DFT results

compound & symmetry & system & lab value & functional & remark & result \\
\hline
Pb$_{2}$CdS$_{2}$Se & I4/mmm & - & - & DFT-LDA & - & K$_{0}$ 66 GPa \\
Ga$_{4}$NAs$_{3}$ & Amm2 & neutral arsenic monovacancy (site 2 of 2), 32-atom supercell, referenced to the pure elements & - & r²SCAN+SOC & doubtful: it includes the strain energy of another functional's geometry & E$_{f}$ 1.92 eV \\
BSe & Fmm2 & sheet, 4 monolayers & - & DFT-LDA & - & ionization potential (IP) 5.44 eV \\
V$_{2}$Mo$_{3}$ & R-3m & neutral molybdenum monovacancy (next to 2 Mo and 6 V), supercell size: 35 atoms & - & r2SCAN meta-GGA & - & average outward movement of the atoms coordinating the defect site -0.047 Å; greatest distance moved by any host atom 0.066 Å \\
La2AsP & P4/mmm & - & - & HSE12 & - & theoretical band gap 0.22 eV \\
BaMnF$_{4}$ & Cmc2$_{1}$ & - & a = 4.22 Å (on the paper's own axes) & HSE06 hybrid DFT & not the ground state & unit cell dimension a 4.230 Å; b lattice parameter 15.30 Å; cell parameter along the c axis 6.019 Å \\
Sc6RuTe2 & P31m & P substituting for Te, 1 in 6 & - & r²SCAN+SOC & doubtful: it includes the strain energy of another functional's geometry & energy of substitution -0.46 eV \\
Sc$_{2}$Ge$_{2}$Te$_{5}$ & Cm & - & - & PET-MAD-S 1.6 (machine-learned potential) & - & formation energy -0.78 eV/atom \\
MoW3ReS9Te & Cm & - & - & rVV10 & - & net spin moment 0.04 μ_B/atom \\
TaIrCo & P6$_{3}$/mmc & - & - & DFT (PBEsol) & - & density of states N(E) averaged over approximately E$_{F}$ ± 0.2 eV 0.725 states/eV per atom \\
Ge7Si3 & Cm & Al substituting for Si (site 1 of 3), 1 in 9 & - & r2SCAN meta-GGA & - & unit cell dimension a 13.17 Å; b lattice parameter 3.959 Å; cell parameter along the c axis 9.715 Å; mean distance between the dopant and its 4 nearest neighbours 2.452 Å; ΔV$_{atom}$/V$_{atom}$ 0.759 % \\
Ti$_{6}$Ge$_{2}$Si & P31m & antimony on the silicon site, site fraction 1/6 & - & r2SCAN meta-GGA & - & energy of substitution 1.39 eV \\